Simulation summary

According to GFN1-xTB (tight binding), zinc-blende AlP [F-43m] (remark: without LO-TO splitting) has a maximum zone-center phonon frequency (no LO-TO splitting) of 369 1/cm. In experiments on it, the zone-centre TO phonon is 54.6 meV (300 K). According to MACE-MPA-0 (machine-learned potential), 2H delafossite CuAlO2 (remark: without LO-TO splitting) has a maximum zone-center phonon frequency (no LO-TO splitting) of 757 1/cm. Experimentally, CuAlO2 (delafossite, R-3m) has a highest zone-centre phonon of 767 cm⁻¹ (powder, Raman spectroscopy). According to CHGNet 0.3.0 (machine-learned potential), ordered Cd0.25Zn0.25Hg0.5Te [P-42m] (+3% [001] uniaxial strain, lateral dimensions fixed) (remark: without LO-TO splitting) has a maximum zone-center phonon frequency (no LO-TO splitting) of 127 1/cm. At the PBEsol level, CsCl-type CsBr [Pm-3m] (-1.2% isotropic strain within the (110) plane) (remark: without LO-TO splitting) shows a maximum zone-center phonon frequency (no LO-TO splitting) of 78 1/cm. When unstrained CsBr (Pm-3m) is measured, the highest zone-centre phonon is 76.39 cm⁻¹ (measured phonon dispersion). According to PBE, WAl [P-6m2] (at the lattice parameters of TiAl) (remark: without LO-TO splitting) has a maximum zone-center phonon frequency (no LO-TO splitting) of 305 1/cm. At the PET-OMat-S (machine-learned potential) level, HfPdSi2 [Pmc2_1] (remark: without LO-TO splitting) shows a maximum zone-center phonon frequency (no LO-TO splitting) of 407 1/cm. According to r²SCAN, CsRe2P2 [I4/mmm] (remark: without LO-TO splitting) has a maximum zone-center phonon frequency (no LO-TO splitting) of 409 1/cm. According to PET-OMat-S (machine-learned potential), Mn2PBr [P3m1] (remark: not the ground state; doubtful: it relaxed to a cell whose proportions differ from the given one's by over 8%; without LO-TO splitting) has a maximum zone-center phonon frequency (no LO-TO splitting) of 331 1/cm. According to PET-MAD-S 1.6+D3(BJ) (machine-learned potential), ordered Cd0.5Zn0.5F2 [Cmmm] (at 6 GPa) (remark: without LO-TO splitting) has a maximum zone-center phonon frequency (no LO-TO splitting) of 552 1/cm. At the SevenNet-0 (machine-learned potential) level, TaSiC2 [P3m1] (remark: without LO-TO splitting) shows a maximum zone-center phonon frequency (no LO-TO splitting) of 783 1/cm. According to EAM (force field), TiCu [P4/nmm] (-1.5% biaxial strain in the (001) plane) (remark: without LO-TO splitting) has a maximum zone-center phonon frequency (no LO-TO splitting) of 273 1/cm. According to PET-MAD-S 1.6 (machine-learned potential), ordered GeS0.25Se0.75 [P4/mmm] (remark: without LO-TO splitting) has a maximum zone-center phonon frequency (no LO-TO splitting) of 192 1/cm. At the PET-OMat-S (machine-learned potential) level, wurtzite AlSb (-1.5% uniaxial deformation along [0001]) (remark: without LO-TO splitting) shows a maximum zone-center phonon frequency (no LO-TO splitting) of 316 1/cm. Measurements on unstrained AlSb (F-43m) find a highest zone-centre phonon of 319 cm⁻¹ (infrared reststrahlen reflectivity). According to LDA, Li3As [P6/mmm] (remark: without LO-TO splitting) has a maximum zone-center phonon frequency (no LO-TO splitting) of 513 1/cm. At the PBEsol level, PbTiO2S [P4/mmm] (at 2.5 GPa) (remark: without LO-TO splitting) shows a maximum zone-center phonon frequency (no LO-TO splitting) of 399 1/cm. According to PBEsol, rock-salt NaBr [Fm-3m] (+3% isotropic strain within the (001) plane) (remark: without LO-TO splitting) has a maximum zone-center phonon frequency (no LO-TO splitting) of 154 1/cm. Experiment gives NaBr (Fm-3m) a highest zone-centre phonon of 135 cm⁻¹ (film, far-infrared transmission). At the LDA level, PbTiO3 [R3m] (remark: without LO-TO splitting) shows a maximum zone-center phonon frequency (no LO-TO splitting) of 576 1/cm. As measured, PbTiO3 (tetragonal perovskite, P4mm) has a highest zone-centre phonon of 626.8 cm⁻¹ (ceramic, 300 K, unpolarised Raman). According to PBE, thortveitite-type In2Si2O7 (remark: without LO-TO splitting) has a maximum zone-center phonon frequency (no LO-TO splitting) of 1102 1/cm. As measured, In2Si2O7 (C2/m) has a highest zone-centre phonon of 1175 cm⁻¹ (infrared spectroscopy). At the r²SCAN level, WC-type NbN (-2.4% isotropic strain within the (10-10) plane) (remark: without LO-TO splitting) shows a maximum zone-center phonon frequency (no LO-TO splitting) of 589 1/cm. According to PET-OMAD-S (machine-learned potential), BeZn3S4 [P3m1] (remark: without LO-TO splitting) has a maximum zone-center phonon frequency (no LO-TO splitting) of 583 1/cm. According to SevenNet-0+D3(BJ) (machine-learned potential), GdAlO3 [P3m1] (remark: without LO-TO splitting) has a maximum zone-center phonon frequency (no LO-TO splitting) of 725 1/cm. According to rVV10, ordered Al0.5Ga0.5 [P4/mmm] (at 2 GPa) (remark: without LO-TO splitting) has a maximum zone-center phonon frequency (no LO-TO splitting) of 242 1/cm. According to MACE-MPA-0 (machine-learned potential), NbTaSi [Ima2] (remark: without LO-TO splitting) has a maximum zone-center phonon frequency (no LO-TO splitting) of 355 1/cm. According to PET-OMat-S (machine-learned potential), HfSi2C3 [I-4m2] (remark: without LO-TO splitting) has a maximum zone-center phonon frequency (no LO-TO splitting) of 787 1/cm. At the PBE+D3(BJ) level, ZnSiN2 [R3m] (remark: without LO-TO splitting) shows a maximum zone-center phonon frequency (no LO-TO splitting) of 1007 1/cm. According to CHGNet 0.3.0 (machine-learned potential), WO3 [Pm-3m] (+2% biaxial strain in the (110) plane, other dimensions held) (remark: without LO-TO splitting) has a maximum zone-center phonon frequency (no LO-TO splitting) of 475 1/cm. According to SevenNet-l3i5 (machine-learned potential), ZrPbSi2Ge4 [Pm] (remark: doubtful: it relaxed to a cell whose proportions differ from the given one's by over 8%; without LO-TO splitting) has a maximum zone-center phonon frequency (no LO-TO splitting) of 341 1/cm. According to r²SCAN+rVV10, InGaSe2 [P63mc] (remark: without LO-TO splitting) has a maximum zone-center phonon frequency (no LO-TO splitting) of 270 1/cm. According to rVV10, ordered W0.25Mo0.75S2 [P-6m2] (remark: without LO-TO splitting) has a maximum zone-center phonon frequency (no LO-TO splitting) of 446 1/cm. At the PET-OMat-S (machine-learned potential) level, RbGeBrI2 [Cm] (+3.6% uniaxial strain along [001]) (remark: without LO-TO splitting) shows a maximum zone-center phonon frequency (no LO-TO splitting) of 189 1/cm. According to r²SCAN+D4, ordered AlTe0.5Se0.25S0.25 [P3m1] (at 2 GPa) (remark: without LO-TO splitting) has a maximum zone-center phonon frequency (no LO-TO splitting) of 471 1/cm. At the PET-OMAD-S (machine-learned potential) level, CdHg2S3 [Cm] (remark: without LO-TO splitting) shows a maximum zone-center phonon frequency (no LO-TO splitting) of 288 1/cm.